At the r²SCAN+rVV10 level, MnFeNiGa (Imm2) shows a volume of 12 Å^3/atom.
According to MS-PBEl, cristobalite-type aluminum phosphate (I-4) (-2% biaxial strain in the (001) plane) has a volume of 16 Å^3/atom. When unstrained AlPO4 (P3121) is measured, the volume is 12.89 Å³/atom (diffraction).